Simulation summary

1. Ba3Ta2Se9 in P21/c: PBE0 calculated lowest direct bandgap 2.58 eV [lab value: band gap 1.6 eV (monoclinic Ba3TM2Se9 type, powder, 298 K, UV-vis diffuse reflectance)]
2. trirutile zinc tantalate: HSE06, corrected for spin-orbit coupling calculated lowest direct bandgap 4.51 eV [lab value: ZnTa2O6 (Pbcn): band gap 4.36 eV]
3. Ba$_2$HgS$_5$ in Pnma, no. 62: DFT-r2SCAN calculated lowest direct bandgap 1.91 eV
4. BiErO$_9$W$_2$ in Pnma, no. 62: DFT-PBE (remark: 4f levels left out) calculated lowest direct bandgap 3.12 eV
5. Cs$_2$F$_6$KMn in Fm$\bar{3}$m, no. 225: vdW-DF2 calculated lowest direct bandgap 0.52 eV
6. S$_3$TaTl in Pnma, no. 62, structure relaxed at the r²SCAN level: G0W0@r2SCAN, plus r2SCAN's shift by spin-orbit coupling calculated lowest direct bandgap 1.33 eV [lab value: optical gap 0.78 eV (at an unstated temperature)]
7. antimony sulfobromide in Pnma, no. 62: HSE06+D3 calculated lowest direct bandgap 2.55 eV [lab value: optical gap 2.2 eV (approximate, light absorption)]
8. rutile SnO2 in P42/mnm, on the r2SCAN structure: PBE0 calculated lowest direct bandgap 3.55 eV [lab value: optical gap 3.63 eV (powder, diffuse reflectance)]